DFT results

r2SCAN+D3(BJ) predicts that CdSbAlS4 (I-4, tetragonal) (at a pressure of 4.5 GPa) has a computed band gap of 0.0 eV. r²SCAN predicts that a 2D sheet of CdF2 (uniaxial strain of +3.2% parallel to the shortest primitive vector) has an ionization energy of 9.1 eV. MACE-MPA-0 (machine-learned potential) gives GdZnPO (R-3m) a heat of formation of -1.9 eV/atom. r²SCAN gives InAlPAs (Pm, monoclinic) (uniaxial strain ε = -1.5% along [010]) a volume of 24 Å³/atom. GGA-PBE predicts that B31 NiSi has a lattice constant a of 5.186 angstrom, a unit-cell edge length b of 3.357 angstrom, a unit cell dimension c of 5.618 angstrom, a ρ_calc of 5.894 g/cm^3, a mean nearest-neighbour distance of 2.287 angstrom and a shortest bond length from Ni to its first coordination sphere of 2.287 angstrom. Experiment gives it a = 5.173, b = 3.338, c = 5.605 Å (diffraction, on the paper's own axes) and a density of 5.86 g/cm³ (B31 (MnP type)). DFT-LDA gives CoSiH3 (Cmcm, orthorhombic) (at a pressure of 4 GPa) a volume of 7 Å³/atom. PET-MAD-S 1.6 (machine-learned potential) gives GaInPSb (R3m, rhombohedral) (+1.6% strain along [0001], no Poisson relaxation) (remark: without LO-TO splitting) a maximum zone-center phonon frequency (no LO-TO splitting) of 319 cm⁻¹. rev-vdW-DF2 predicts that AlBN2 (P-3m1, trigonal) has a lattice constant a of 2.875 angstrom, a unit cell dimension c of 13.85 angstrom, a ρ_calc of 2.206 g/cm^3 and a mean nearest-neighbour distance of 1.660 angstrom. HSE06@PBE gives WMoTe4 (P-6m2, hexagonal) (biaxially strained by -1.5% in the (0001) plane) a computed band gap of 1.1 eV. GGA-PBE predicts that In3GaAs4 (R3m, rhombohedral) has a volume of 28 Å³/atom. AM05 gives FeCoNi2 (I-4m2, tetragonal) (remark: doubtful: it includes the strain energy of another functional's geometry) a heat of formation of 0.0 eV/atom. GGA-PBEsol gives Co2NiSi6 (P-3m1, trigonal) a lattice constant a of 3.773 angstrom, a unit cell dimension c of 9.190 angstrom, a ρ_calc of 5.058 g/cm^3, a mean nearest-neighbour distance of 2.283 angstrom, a shortest bond length from Ni to its first coordination sphere of 2.317 angstrom and a distance from Ni to its farthest first-shell neighbor of 2.360 angstrom.